DFT results

| compound | measured | method | V/N [Å³ per atom] |
|---|---|---|---|
| D022 Al3Ta | volume 15.75 Å³/atom (293 K, diffraction) | PBE | 16 |
| simple cubic Ge | Ge (Fd-3m): volume 22.63 Å³/atom (298 K, diffraction) | PBEsol | 19 |